| compound | symmetry | system | theory | volume [Å³ per atom] | measured |
|---|---|---|---|---|---|
| Na4Cu2OTe2 | I4/mmm | - | DFT (r2SCAN) | 34 | - |
| LaTcSi3 | I4mm | - | DFT (PBEsol) | 18 | - |
| GaAlSnO5 | C2/m | - | hybrid DFT (HSE06) | 12 | - |
| rock-salt lead polonide | - | - | r²SCAN+rVV10 | 36 | volume = 35.77 Å³/atom (diffraction) |
| KSrNbO4 | P4/nmm | - | DFT (r2SCAN) | 15 | - |
| Pt4Al5Si3 | P-43m | - | DFT (r2SCAN) | 16 | - |
| YbY2Th2 | R-3m | - | DFT (r2SCAN) | 33 | - |
| ZrBr2Cl2 | Cmmm | - | r²SCAN+rVV10 | 29 | - |
| LuSi (lutetium monosilicide) | Cmcm | - | DFT (LDA) | 19 | - |
| Na2CdF4 | I-42d | - | DFT (r2SCAN) | 12 | - |
| Ti2Ta2O | C2/m | - | DFT (r2SCAN) | 15 | - |
| Tl3(CO3)F | P6_3/m | - | DFT (r2SCAN) | 18 | Tl3(CO3)F (P21/m): volume = 18.27 Å³/atom (diffraction) |
| Ti3AlO | Pm-3m | NM calculation | DFT (r2SCAN) | 14 | - |
| AgAu(SeO4)2 | P-1 | - | r²SCAN+rVV10 | 14 | - |
| Ca2PdTiO6 | C2/m | - | DFT (r2SCAN) | 11 | - |
| Fe3GaN | R-3m | - | DFT (r2SCAN) | 11 | - |